Calculated properties

MgCd2HgSe4 in Cm; AM05; volume per atom: 28.8 Å^3/atom
HfSnO4 in Cmmm; SevenNet-0 (machine-learned potential); ΔHf: -2.63 eV/atom
HfW (110) surface in Pm-3m, 14.0 Å thick layer; DFT-r2SCAN; workfunction: 4.44 eV
Ge5Si7 in P3m1, phosphorus substituting for silicon (P_Si) (site 4 of 7), sublattice concentration 1/21; DFT-PBE; a: 3.956 Å; lattice constant c: 19.24 Å; mean dopant–neighbour distance over the 4 closest atoms: 2.405 Å; change in cell volume per atom: -0.386 %
BiSbSeTe2 in P2/m; rev-vdW-DF2 (remark: without LO-TO splitting); top zone-centre optical mode: 161 cm^-1
PdZnAl4 in I422, (100) surface, 12.4 Å film; DFT-PBE; avg. NN distance rNN: 2.568 Å; slab thickness between the outermost nuclei: 10.63 Å; shortest interatomic distance d_min: 2.511 Å
ScInGa2N4 in Pm; DFT-PBE; average distance from Ga to its 4 nearest neighbors: 1.996 Å
ilmenite-type LiTaO3 in R-3; HSE06@PBE; calculated widest band gap in the vicinity of the Fermi level: 6.214 eV; calculated energy gap between occupied and unoccupied states: 6.214 eV [experiment: LiTaO3 (R3c): band gap = 4.53 eV (powder, diffuse reflectance)]
TlGaSeTe in P3m1, atomically thin sheet, 2L; PBE+D3(BJ); cleavage energy Ecl: 0.30 J/m²
GaAlSb2 in R3m, (11-20) surface, 6.6 Å film; MACE-MPA-0+D3(BJ) (machine-learned potential); specific surface energy: 0.68 J/m²
Al2AsBi in R3m, (11-20) surface, 8.5 Å film; DFT-PBEsol; E_vac − E_CBM: 4.11 eV
MgPb4SnS6 in P2/m; PET-OMAD-S (machine-learned potential); volume per atom: 24.0 Å^3/atom